Simulation summary

At the GGA-PBEsol level, In4NPAs2 (space group P3m1) (at 2 GPa) shows a volume of 23.4 Å3/atom.
At the HSE level, AgTeS2 (space group Pmn2_1) shows a volume of 25.0 Å3/atom.
At the SevenNet-l3i5 (machine-learned potential) level, Sn2Fe3 (space group R-3m) (at 1.5 GPa) shows a volume of 16.0 Å3/atom.
At the rev-vdW-DF2 level, VMo2Se2Te4 (space group P3m1) (+2% biaxial strain in the (0001) plane) shows a volume of 25.0 Å3/atom.
At the GGA-PBEsol level, CrRaS2 (space group P4/nmm) (spins ferromagnetic) shows a volume of 24.0 Å3/atom.
According to GGA-PBEsol, Be2Pb2SSe3 (space group P3m1) has a volume of 24.2 Å3/atom.
At the DFT-LDA level, Ta5Mo3 (space group P4/mmm) shows a volume of 16.3 Å3/atom.
At the mBEEF level, Sr4AsBr5 (space group C2/m) shows a volume of 37.4 Å3/atom.
According to GFN1-xTB (tight binding), ZrS3 (zirconium trisulphide) (space group P2_1/m) (-1.5% uniaxial strain along [001]) (remark: doubtful: it relaxed to a cell whose proportions differ from the given one's by over 8%) has a volume of 18.8 Å3/atom.
According to r²SCAN, Cr3MnTe4 (space group P-42m) has a volume of 29.6 Å3/atom.
According to GGA-PBEsol, CoLiN (space group Pmn2_1) (+1.5% biaxial strain in the (010) plane) has a volume of 9.4 Å3/atom.
At the SevenNet-l3i5 (machine-learned potential) level, GaCaGe (space group P6_3/mmc) shows a volume of 22.8 Å3/atom. When it is measured, the volume is 22.31 Å³/atom (diffraction).
At the MACE-MPA-0 (machine-learned potential) level, TmAgTe2 (space group P-421m) shows a volume of 29.1 Å3/atom.
At the PET-OMat-S (machine-learned potential) level, Ba2Bi2O5 (space group Ima2) shows a volume of 20.3 Å3/atom.
At the HISS level, Ni3Te4 (space group R-3m) (at 5 GPa) shows a volume of 18.7 Å3/atom.
According to PET-OMAD-S (machine-learned potential), Mg7S2Se2Te3 (space group R3m) (-1.5% biaxial strain in the (11-20) plane) has a volume of 27.5 Å3/atom.
According to optB86b-vdW, AlIrNbLi (space group F-43m) has a volume of 14.6 Å3/atom.
At the GGA-PBEsol level, PtPd4Mn (space group C2/m) (+1% biaxial strain in the (001) plane) shows a volume of 14.6 Å3/atom.
At the r²SCAN level, Ni8Mg (space group I4/mmm) shows a volume of 11.1 Å3/atom.
At the r²SCAN level, Cu2SrO2 (space group I4_1/amd) (+1% biaxial strain in the (100) plane) shows a volume of 14.8 Å3/atom.
According to r²SCAN, GeBi2Se2Te2 (space group R-3m) has a volume of 28.7 Å3/atom.
According to MACE-MPA-0+D3(BJ) (machine-learned potential), Ga8Se5S3 (space group P3m1) has a volume of 23.9 Å3/atom.
According to HSE, chalcopyrite lithium gallium diselenide has a volume of 23.4 Å3/atom. Experimentally, LiGaSe2 (Pna21) has a volume of 22.98 Å³/atom (diffraction).
At the GGA-PBEsol level, MgAu5P (space group P4/mmm) shows a volume of 17.3 Å3/atom.